First-principles data

Task: estimate the HSE06@PBE result for BaSrP4O12 [P2/m].
Answer: calculated min. direct gap 7.116 eV

Task: estimate the HSE06@PBE result for MgZnSe2 [R-3m] (+2% uniaxial strain along [0001]).
Answer: calculated min. direct gap 1.419 eV

Task: estimate the DFT (PBE) result for AlB5N6 [P-6m2].
Answer: calculated min. direct gap 2.553 eV

Task: estimate the GW (G0W0@PBE) result for cubic Al4PAs3 [P-43m] (uniaxial [001] strain of +2%).
Answer: calculated min. direct gap 1.810 eV

Q: What does DFT (PBE) give for monoclinic GaAsP2Se6 [P2_1] (+2% equibiaxial strain in (100), other strain components zero)?
A: The calculated min. direct gap is 0.598 eV.

Q: What does DFT (r2SCAN) give for rhombohedral CdZn3O4 [R3m] (+0.75% biaxial strain parallel to (0001))?
A: The calculated min. direct gap is 0.514 eV.
Experiment gives CdZn3O4 (alloy, P63mc) a band gap of 2.46 eV (film, near-band-edge luminescence).

Task: estimate the GFN1-xTB (tight binding) result for 6H-silicon carbide [P6_3mc] (P63mc starting geometry (form 1)).
Answer: calculated min. direct gap 2.961 eV
In experiments on SiC (3C, F-43m), the smallest direct gap is 6.0 eV (298 K).

Q: What does DFT (PBEsol) give for tetragonal SZO?
A: The calculated min. direct gap is 3.627 eV.

Q: What does DFT (PBE) give for SnGeC14 [P-42m]?
A: The calculated min. direct gap is 1.839 eV.

Q: What does HSE06@PBE give for trigonal CsLi3S2 [P-3m1] (+2% biaxial strain parallel to (0001))?
A: The calculated min. direct gap is 3.769 eV.

Task: estimate the rSCAN result for rutile TiO2 [P42/mnm] (+2% uniaxial strain along [001], other dimensions held).
Answer: calculated min. direct gap 2.145 eV
Experimentally, unstrained TiO2 (rutile, P42/mnm) has a smallest direct gap of 3.2 eV.

Task: estimate the DFT (PBE) result for cubic Tl3NbSe4 [I-43m].
Answer: calculated min. direct gap 2.112 eV

Q: What does GLLB-SC give for rhombohedral CaPdF6 [R-3]?
A: The calculated min. direct gap is 3.709 eV.

Q: What does HSE06@PBE give for BaMg2P2 [P-3m1] (+2.25% biaxial strain in the (0001) plane, other dimensions held)?
A: The calculated min. direct gap is 2.620 eV.

Task: estimate the HSE06@PBE result for tetragonal zinc phosphide (uniaxial [110] strain of -1%).
Answer: calculated min. direct gap 1.040 eV
Experimentally, unstrained Zn3P2 (tetragonal, P42/nmc) has a band gap of 1.5 eV (direct).

Q: What does GLLB-SC give for trigonal W2Mo2Se5Te3 [P3m1]?
A: The calculated min. direct gap is 1.109 eV.